Computed values

Task: estimate the r2SCAN+SOC result for NiCu2Ba (space group R3m).
Answer: volume 20.5 Å³/atom

Q: What does PET-OMat-S (machine-learned potential) give for Sc2SiTe (space group R-3m) ((10-10) plane strained biaxially by +2%)?
A: The volume is 23.7 Å³/atom.

In experiments on LaTaO4 (Cmc21), the volume is 13.70 Å³/atom (diffraction).
Task: estimate the GGA-PBEsol result for lanthanum orthotantalate (LaTaO4) (space group C2/c).
Answer: volume 13.5 Å³/atom

Q: What does revTPSS give for cubic titanium trialuminide (+1% strain applied along the [110] axis)?
A: The volume is 15.5 Å³/atom.

Task: estimate the vdW-DF3-opt2 result for HfTiSb (space group I4mm).
Answer: volume 19.7 Å³/atom

Q: What does optB88-vdW give for PtSrO3 (space group Cmcm)?
A: The volume is 12.8 Å³/atom.

Q: What does optB86b-vdW give for CaB2SiO6 (space group R-3)?
A: The volume is 9.5 Å³/atom.

Q: What does r²SCAN give for TaNb3B4 (space group Cm)?
A: The volume is 11.4 Å³/atom.

Q: What does optB88-vdW give for MoWTa2 (space group P4/mmm)?
A: The volume is 16.9 Å³/atom.

Task: estimate the r²SCAN result for Pt2Zr2GeSi (space group R3m).
Answer: volume 19.3 Å³/atom

Q: What does MACE-MPA-0 (machine-learned potential) give for Al8NiZr2 (space group P4/mmm)?
A: The volume is 16.4 Å³/atom.

Q: What does SCAN give for calcium dioxide (CaO2) (space group C2/c)?
A: The volume is 12.6 Å³/atom.

Q: What does AM05 give for La3YO (space group Pm-3m) (at 0.5 GPa)?
A: The volume is 26.3 Å³/atom.

Measurements on CaSnO3 (Pm-3m) find a volume of 10.97 Å³/atom (diffraction).
Task: estimate the rigid-ion Morse (force field) result for calcium tin oxide (CaSnO3) (space group Imma).
Answer: volume 12.5 Å³/atom

Task: estimate the r²SCAN result for ZrTiO4 (space group Pmc21).
Answer: volume 18.6 Å³/atom

Q: What does PET-OMAD-S (machine-learned potential) give for CdMg3S3Se (space group Cm)?
A: The volume is 23.9 Å³/atom.

Q: What does rVV10 give for CdTlF6 (space group P-1) (remark: doubtful: it relaxed to a cell whose proportions differ from the given one's by over 8%)?
A: The volume is 15.4 Å³/atom.

Task: estimate the GGA-PBEsol result for RbK2ReO4 (space group I-4) (at 5 GPa).
Answer: volume 16.8 Å³/atom

As measured, Tm2In (P63/mmc) has a volume of 26.58 Å³/atom (diffraction).
Task: estimate the GGA-PBEsol result for Tm2In (space group P63/mmc).
Answer: volume 27.3 Å³/atom

Q: What does r²SCAN give for GaCu2BTe4 (space group I-4) (+0.5% strain applied along the [100] axis)?
A: The volume is 24.5 Å³/atom.

Experiment gives Ag3PO4 (P-43n) a volume of 13.68 Å³/atom (diffraction).
Q: What does GGA-PBEsol give for silver(I) phosphate (Ag3PO4) (space group R3c)?
A: The volume is 13.5 Å³/atom.

Q: What does r²SCAN give for InCd3 (space group Pm-3m)?
A: The volume is 22.7 Å³/atom.

Task: estimate the DFT-LDA result for Pd2Zr2Ca (space group I4/mmm).
Answer: volume 21.9 Å³/atom

Task: estimate the r2SCAN50 result for NbTaZn4N6 (space group Cm).
Answer: volume 12.4 Å³/atom